Computed values

We ran r²SCAN+rVV10 on Ho2NiSb4 (P-4m2) (remark: 4f levels left out) and found that its calculated Eg is 0.00 eV. In the lab, La2Zr2O7 (Fd-3m) shows a density of 6.05 g/cm³ (pyrochlore, ceramic, theoretical X-ray density, XRD lattice constant). When lanthanum zirconate pyrochlore is calculated with r2SCAN, the ρ is 6.01 g/cm^3, the decomposition energy ΔEd (compound minus competing phases) is -56 meV/atom and the cohesive energy is 7.35 eV per atom. We ran r2SCAN on the (001) surface of CaO2 (I4/mmm) and found that its ionization potential is 5.63 eV. As measured, SnF2 (C2/c) has a formation enthalpy of -648.5 kJ/mol (298.15 K). We ran r²SCAN+rVV10 on β-stannous fluoride (P212121) and found that its ΔEf is -2.43 eV per atom. We ran r2SCAN on the (121) surface plane of La3Mg4Rh4 (Immm) and found that its surface energy σ is 0.90 J/m^2. We ran DD-r²SCANH with spin-orbit coupling on Cd2HgMgSe4 (I-42m) and found that its calculated Eg is 1.84 eV. We ran r2SCAN on a neutral Al vacancy in Ta2AlC MAX phase (P63/mmc) (Al-rich) and found that its energy of formation is 2.95 eV. When the (103) surface plane of Cu4Te3Tl (P4/mmm) is calculated with r2SCAN, the WF is 4.55 eV. We ran r2SCAN on Co14Cu (P42/mnm) and found that its modulus of rigidity is 68 GPa and its elastic modulus is 185 GPa. Experimentally, ZrO2 (P21/c) has a band gap of 5.5 eV. We ran G0W0 with spin-orbit coupling on monoclinic zirconia and found that its calculated Eg is 5.57 eV. We ran PET-MAD, on structures that it relaxed and DFT didn't on the (211) surface plane of Co2B (dicobalt boride) (I4/mcm) (remark: on (211), C next to Co, O to B and Co) and found that its dissociation barrier of adsorbed CO (MLIP, on MLIP-relaxed structures) is 2.15 eV, its energy of the CO dissociation transition state, optimised and evaluated with a machine-learned interatomic potential is -0.15 eV and its co-adsorption energy of neighbouring CO fragments from a machine-learning interatomic potential at its own optimised geometries is -1.06 eV. We ran a fit to the RPA's screening (on r²SCAN's bands) on Cu2ZnSiS4 (copper zinc silicon sulfide) (Pmn21) and found that its inverse screening length μ is 1.31 Å⁻¹. Experimentally, Li2PbGeS4 (I-42m) has a band gap of 2.41 eV (tetragonal). We ran HSE06 on Li2PbGeS4 (I-42m) and found that its calculated Eg is 3.05 eV. We ran r²SCAN+rVV10 on BaTe2 (barium ditelluride) (I4/mcm) and found that its modulus of rigidity is 18 GPa and its elastic modulus is 46 GPa. When PbSeSi4Te4 (R3m) is calculated with vdW-DF-cx, the ΔEf is 0.04 eV per atom. We ran HSE06, as a correction to r²SCAN+rVV10 on the (110) surface plane of BeHg3Te4 (P-43m) (against: water) and found that its ionisation energy calculated with HSE06 is 5.34 eV and its depth of the HSE06 conduction band minimum below the vacuum level is 4.24 eV. When Cu8MgO16Sr7 (Cm) is calculated with r²SCAN+U, the ΔEf is -1.92 eV per atom. When Al8CdCu8S32Zn15 (I-4) is calculated with B3LYP, the atomic volume is 20.2 A^3/atom. When Li4Ni3O16Sb2Ti3 (P1) is calculated with r²SCAN+U, the calculated smallest direct gap is 2.69 eV. When Cu2NaO2 (Pnma) is calculated with a learned potential, on slabs that it relaxed and DFT didn't, the Wulff-averaged surface energy from slabs optimized by a machine learning interatomic potential without DFT relaxation is 0.548 J/m^2, the percentage area of the dominant form in the equilibrium habit, from slabs optimised with a machine-learned interatomic potential and not DFT is 50 %, the equilibrium morphology flatness from MLFF-optimised slabs without DFT re-optimisation is 1.95, the equilibrium morphology elongation (slabs optimised with an ML potential, not with DFT) is 1.05 and the sphericity of the equilibrium crystal shape from slabs relaxed with a machine-learning potential rather than DFT is 0.76. In experiments on ZnAl2Se4 (I-4), the band gap is 3.52 eV (at 13 K, by optical spectroscopy, on a single crystal). We ran HSE06 on ZnAl2Se4 (zinc aluminum selenide) (I-4) and found that its calculated Eg is 3.36 eV. We ran r2SCAN on the (210) surface plane of CoSiV6 (Pm-3) (spin polarization neglected) and found that its surface energy σ is 2.81 J/m^2. We ran derived from HSE06, and from the study of doping limits (r²SCAN+rVV10, against HSE06's band edges) on SSc2Se2 (C2/m) and found that its width of the Fermi-level window between the doping limits is 1.71 eV. When BaPbF6 (R-3m) is calculated with HSE06, the calculated Eg is 5.52 eV.